Formula, Space group, Method, Remark, Calculated smallest valence-to-conduction band gap at the same k-point [eV], observed
ordered Ga0.25Al0.75P0.25As0.75, "R3m, No. 160", evGW0@PBEsol, -, 2.219, -
SiP, "R3m, No. 160", vdW-DF3-opt2, doubtful: the gap is so narrow that the bands may be crossed or inverted, 1.972, SiP (Cmc21): band gap = 1.71 eV